According to MACE-MPA-0 (machine-learned potential), tetragonal Ni2Co3Al3 [P4mm] has a volume of 12.0 A^3/atom.
According to GGA-PBEsol, tetragonal KCuO [I4/mmm] has a volume of 19.0 A^3/atom. In experiments on it, the volume is 19.82 Å³/atom (diffraction).
According to rev-vdW-DF2, trigonal Sn2W2Se5Te3 [P3m1] has a volume of 25.1 A^3/atom.
According to SevenNet-0 (machine-learned potential), tetragonal PbSrSn2O6 [P4/mmm] has a volume of 14.0 A^3/atom.
According to PET-MAD-S 1.6+D3(BJ) (machine-learned potential), monoclinic In4PAs2Sb [Cm] has a volume of 28.8 A^3/atom.
According to GGA-PBE, orthorhombic InAlPSb [Pmm2] (-1.5% biaxial strain in the (010) plane) has a volume of 27.3 A^3/atom.
At the optB88-vdW level, h-boron nitride [P6_3/mmc] (+1% biaxial strain in the (0001) plane) shows a volume of 9.2 A^3/atom. Measurements on unstrained BN (P63/mmc) find a volume of 9.04 Å³/atom (diffraction).
At the revTPSS level, B2 HfRu [Pm-3m] shows a volume of 16.5 A^3/atom. As measured, it has a volume of 16.90 Å³/atom (diffraction).
At the GGA-PBEsol level, cubic BaTiO3 [Pm-3m] shows a volume of 12.6 A^3/atom. Measurements on it find a volume of 13.61 Å³/atom (diffraction).
At the GGA-PBEsol level, Sc3GaN4 [R-3m] shows a volume of 10.7 A^3/atom.
At the PET-OMAD-S (machine-learned potential) level, orthorhombic Tl2Ga2SeTe3 [Fmm2] shows a volume of 28.6 A^3/atom.
At the PBE+D3(BJ) level, hexagonal WReSe4 [P-6m2] shows a volume of 19.5 A^3/atom.
At the PET-OMat-S (machine-learned potential) level, monoclinic Sc2AlY3N6 [P2/m] shows a volume of 12.7 A^3/atom.
At the GGA-PBEsol level, B20 ruthenium monosilicide (+3% uniaxial strain along [111]) shows a volume of 13.1 A^3/atom.
At the GFN1-xTB (tight binding) level, V2CN [P4/mmm] (at 8 GPa) shows a volume of 8.2 A^3/atom.
According to LCBOP (force field), cubic diamond (carbon) (-1% uniaxial strain along [001]) has a volume of 5.6 A^3/atom. As measured, unstrained C (Fd-3m) has a volume of 5.67 Å³/atom (323 K, diffraction).
According to GGA-PBE, tetragonal Al2PSb [P-4m2] has a volume of 25.2 A^3/atom.
According to PET-MAD-S 1.6+D3(BJ) (machine-learned potential), rhombohedral BaHgF2Cl2 [R-3m] has a volume of 25.4 A^3/atom.
At the DFT-LDA level, wurtzite copper monoiodide shows a volume of 26.2 A^3/atom. Measurements on it find a volume of 28.51 Å³/atom (diffraction).
At the GGA-PBEsol level, tetragonal Ca2ZnO2Cl2 [I4/mmm] shows a volume of 16.1 A^3/atom.
According to DFT-LDA, FeB-type titanium monosilicide [Pnma] (+1% biaxial strain in the (100) plane) has a volume of 14.3 A^3/atom.
At the GGA-PBE level, TlI-type silver monochloride shows a volume of 21.3 A^3/atom. In the lab, AgCl (Fm-3m) shows a volume of 21.33 Å³/atom (diffraction).
At the SevenNet-0 (machine-learned potential) level, tetragonal FePt3 [P4/mmm] (-0.8% uniaxial strain along [001]) shows a volume of 14.6 A^3/atom. In the lab, unstrained FePt3 (Pm-3m) shows a volume of 14.42 Å³/atom (diffraction).
According to GGA-PBEsol, hexagonal ScMg2Se3F [P-6m2] has a volume of 18.1 A^3/atom.
At the MACE-MPA-0 (machine-learned potential) level, tetragonal PtGeSi [I-4m2] shows a volume of 17.2 A^3/atom.
At the r²SCAN level, trigonal SbBP2 [P3m1] shows a volume of 18.2 A^3/atom.
At the GGA-PBE level, trigonal Sn3Si3C4Ge2 [P3m1] (at 10 GPa) shows a volume of 15.3 A^3/atom.
According to SevenNet-l3i5 (machine-learned potential), Rh [Fm-3m] has a volume of 14.2 A^3/atom. When Rh (Fm-3m) is measured, the volume is 13.75 Å³/atom (diffraction).
At the MACE-MPA-0 (machine-learned potential) level, cubic NaCu3HfSe4 [P-43m] shows a volume of 24.2 A^3/atom.
At the GGA-PBE level, rhombohedral Li2ZrTeO6 [R3] (-0.8% biaxial strain in the (0001) plane) shows a volume of 10.9 A^3/atom. As measured, unstrained Li2ZrTeO6 (R3) has a volume of 10.69 Å³/atom (diffraction).
According to PET-OMat-S (machine-learned potential), PtCuSn2 [P-3m1] (-1% biaxial strain in the (0001) plane) has a volume of 19.9 A^3/atom.
At the MACE-MPA-0+D3(BJ) (machine-learned potential) level, tetragonal GeSiO4 [I4_1md] shows a volume of 8.7 A^3/atom.